r2SCAN+U shifted to the HSE06 gap gives rhombohedral Pb2AcFeO6 (R3) a n(E ⊥ c) at 589 nm of 2.53 and a refractive index for 589 nm light polarised parallel to the c-axis of 2.52. r2SCAN shifted to the HSE06 gap predicts that rhombohedral CeAg8Se6 (R-3) has a n(E ⊥ c) at 589 nm of 3.05 and a refractive index for 589 nm light polarised parallel to the c-axis of 3.65. r2SCAN+rVV10 shifted to the HSE06 gap predicts that orthorhombic Cs2VTe3 (Cmcm) has an a-axis refractive index at 589 nm of 2.54, a b-axis refractive index at 589 nm of 2.35 and a refractive index for 589 nm light polarised parallel to the c-axis of 2.91. r2SCAN+rVV10 shifted to the HSE06 gap gives trigonal MgCdSe2 (P3m1) a n(E ⊥ c) at 589 nm of 2.43 and a refractive index for 589 nm light polarised parallel to the c-axis of 2.42. r2SCAN+U shifted to the HSE06 gap predicts that Ba2VO4 (P21/c) has a RI at 589 nm (8° from the c axis) of 1.94, an index of refraction at 589 nm approximately perpendicular to the bc-plane of 1.98 and a b-axis refractive index at 589 nm of 1.98. r2SCAN shifted to the HSE06 gap gives orthorhombic KTaV2O8 (Pnma) an a-axis refractive index at 589 nm of 2.08, a b-axis refractive index at 589 nm of 2.04 and a refractive index for 589 nm light polarised parallel to the c-axis of 2.08. r2SCAN shifted to the HSE06 gap predicts that matlockite PbClF has a n(E ⊥ c) at 589 nm of 2.15 and a refractive index for 589 nm light polarised parallel to the c-axis of 2.04. In the lab, it shows a refractive index of 2.127 (matlockite, single crystal, at 656.3 nm, in the basal plane, prism method) and a refractive index of 2.006 (at 589 nm, along c). r2SCAN+rVV10 shifted to the HSE06 gap predicts that orthorhombic Au2O(TeO3)2 (Pba2) has an a-axis refractive index at 589 nm of 2.47, a b-axis refractive index at 589 nm of 2.50 and a refractive index for 589 nm light polarised parallel to the c-axis of 2.30. r2SCAN shifted to the HSE06 gap+SOC gives tetragonal Rb2BiInTe4 (I-42m) a n(E ⊥ c) at 589 nm of 3.00 and a refractive index for 589 nm light polarised parallel to the c-axis of 4.27. r2SCAN+U shifted to the HSE06 gap gives triclinic CsPb2MoF8 (P-1) a n (λ = 589 nm, E at 24° to a) of 1.71, a RI at 589 nm (40° from the c axis) of 1.75 and a RI at 589 nm (56° from the c axis) of 1.78. r2SCAN+rVV10 shifted to the HSE06 gap predicts that hexagonal Sr5P3H (P6_3/mcm) has a n(E ⊥ c) at 589 nm of 3.13 and a refractive index for 589 nm light polarised parallel to the c-axis of 3.27. r2SCAN shifted to the HSE06 gap+SOC predicts that monoclinic TlH5P2O8 (C2/c) has a n (λ = 589 nm, E at 40° to a) of 1.61, a b-axis refractive index at 589 nm of 1.64 and a RI at 589 nm (28° from the c axis) of 1.65. r2SCAN+U shifted to the HSE06 gap predicts that tetragonal NaSr2UF8 (I4/mmm) has a n(E ⊥ c) at 589 nm of 1.52 and a refractive index for 589 nm light polarised parallel to the c-axis of 1.53. r2SCAN+rVV10 shifted to the HSE06 gap gives rhombohedral CsBiS2 (R-3m) a n(E ⊥ c) at 589 nm of 3.10 and a refractive index for 589 nm light polarised parallel to the c-axis of 2.80. r2SCAN+rVV10 shifted to the HSE06 gap gives monoclinic C10H12BN3O2 (Pc) a refractive index for 589 nm light polarised parallel to the c-axis of 1.68, a b-axis refractive index at 589 nm of 1.83 and a refractive index at 589 nm normal to the bc plane of 2.06. r2SCAN shifted to the HSE06 gap predicts that orthorhombic Cs2ZnSiO4 (Cmc2_1) has an a-axis refractive index at 589 nm of 1.71, a b-axis refractive index at 589 nm of 1.70 and a refractive index for 589 nm light polarised parallel to the c-axis of 1.71.